* HgZn3S3Te (space group Cm): Stillinger-Weber (force field) average volume per atom 23.0 Å³/atom
* Ca3Al2Si2 (space group No. 71): r²SCAN average volume per atom 24.5 Å³/atom; vs observed: volume 23.85 Å³/atom (diffraction)
* Cu4Al3 (space group R3m): GGA-PBEsol average volume per atom 13.1 Å³/atom
* FeCo5Ni12 (space group No. 65): r²SCAN average volume per atom 10.6 Å³/atom
* PbCd3Se2S2 (space group Pmm2): GGA-PBEsol average volume per atom 28.8 Å³/atom
* PtAuB2 (space group F222): r²SCAN average volume per atom 14.1 Å³/atom
* NbMo2CrN2 (space group No. 99): SevenNet-l3i5 (machine-learned potential) (remark: doubtful: it relaxed to a cell whose proportions differ from the given one's by over 8%) average volume per atom 12.0 Å³/atom
* Zr2S3Se (space group No. 31): HSE06+D3 average volume per atom 24.3 Å³/atom
* In2Al2NAs3 (space group No. 38): PET-MAD-S 1.6 (machine-learned potential) average volume per atom 21.8 Å³/atom
* Y8FeSb3Te3Se (space group No. 166): SevenNet-l3i5 (machine-learned potential) average volume per atom 29.3 Å³/atom
* In4PbGe3Te4 (space group No. 6): r2SCAN+D3(BJ) average volume per atom 32.8 Å³/atom
* MgAl2GeN4 (space group Amm2): PET-OMAD-S (machine-learned potential) average volume per atom 11.2 Å³/atom
* Ti2CoPd (space group No. 123): EAM (force field) average volume per atom 15.4 Å³/atom
* BaAu3Si (space group No. 129): SOGGA average volume per atom 21.6 Å³/atom
* Ag4Cu (space group C2/c): GGA-PBEsol average volume per atom 15.7 Å³/atom
* RuIr3 (space group No. 123): r²SCAN average volume per atom 14.0 Å³/atom